Computed values

Mn2Co3PtNi2 (Pmm2) by r2SCAN => formation energy -0.2 eV per atom
CoIn2Si2 (C2/m) by MACE-MPA-0 (machine-learned potential) => formation energy 0.0 eV per atom
Fe5Ir (Amm2) by r2SCAN (remark: doubtful: it includes the strain energy of another functional's geometry) => formation energy 0.4 eV per atom
SiSn (P3m1) by LDA => formation energy 0.1 eV per atom
Ag4TiGeSe2Te4 (Cm) by PBEsol => formation energy -0.2 eV per atom
Ca2PdH4 (I4/mmm) by RPA@r2SCAN => formation energy -0.6 eV per atom
Ti4AuAl3 (P4/mmm) by r2SCAN+SOC => formation energy -0.5 eV per atom
Mg3YLu2Pd2Au (Amm2) by r2SCAN => formation energy -0.7 eV per atom
AuHg4 (I4/m) by SevenNet-l3i5 (machine-learned potential) => formation energy 0.1 eV per atom
BaRhSi (P213) by PET-OMat-S (machine-learned potential) => formation energy -0.6 eV per atom
TaAs2 (C2/m) by WC (remark: doubtful: it includes the strain energy of another functional's geometry) => formation energy -0.5 eV per atom
MgPt5Pd2 (I4/mmm) by PBEsol => formation energy -0.3 eV per atom
HgSn2Se3 (I4/mmm) by PET-OMat-S (machine-learned potential) => formation energy -0.3 eV per atom
Ir3CuN (Pm-3m) by r2SCAN => formation energy 0.6 eV per atom
Pb2SnZr3O9 (Cmmm) by r2SCAN => formation energy -2.6 eV per atom
IrPd2Ge4 (P-1) by mBEEF (remark: doubtful: it includes the strain energy of another functional's geometry) => formation energy -0.4 eV per atom
Ba2Cu2Cd2S5 (C2/m) by HSE06 => formation energy -1.2 eV per atom
CsHg (Pm-3m) by r2SCAN => formation energy -0.2 eV per atom
Cu3As2O8 (P-1) by PBEsol (remark: not the ground state) => formation energy -0.9 eV per atom [lab value: Cu3As2O8 (P21/c): formation enthalpy = -1522.6 kJ/mol (298 K)]
CsMg2Cd2As3 (Pmmm) by PET-MAD-S 1.6+D3(BJ) (machine-learned potential) => formation energy -0.6 eV per atom
MgNi4Sb2 (R-3m) by MS1 (remark: doubtful: it includes the strain energy of another functional's geometry) => formation energy -0.1 eV per atom
MoZrN2 (P-6m2) by PBEsol => formation energy -1.1 eV per atom
ε-dititanium nitride (P4_2/mnm) by rSCAN (remark: doubtful: it includes the strain energy of another functional's geometry) => formation energy -1.5 eV per atom [lab value: formation enthalpy = -397.4 kJ/mol (handbook value quoted as experimental)]
HgGaAlSe3Te (P1) by PET-MAD-S 1.6 (machine-learned potential) => formation energy -0.6 eV per atom